{"compound": "Au3Pd3V2", "space_group": "Fmmm", "method": "SevenNet-0 (machine-learned potential)", "remark": "doubtful: the cell and its end members may not have kept one structure", "energy of mixing from VPd3 and VAu3 in the Pm-3m structure [meV/atom]": -25.03}
{"compound": "vacancy-ordered double perovskite Br6Cs2Te", "system": "neutral Te-site vacancy (V_Te), 36-atom simulation cell", "method": "HSE06", "calculated widest gap near the Fermi level [eV]": 2.103, "calculated gap between filled and empty levels [eV]": 2.103, "experimental value": "undoped Br6Cs2Te (Fm-3m): optical gap = 2.2 eV (optical)"}
{"compound": "Al3PAs2", "space_group": "Imm2", "method": "WC", "formation energy [eV/atom]": -0.51}
{"compound": "Au8CuSn2", "space_group": "Immm", "system": "neutral Au-site vacancy (V_Au) (10-fold site), 33-atom simulation cell", "method": "rev-vdW-DF2", "density of states within about 0.4 eV of the Fermi level [states/eV per atom]": 0.332}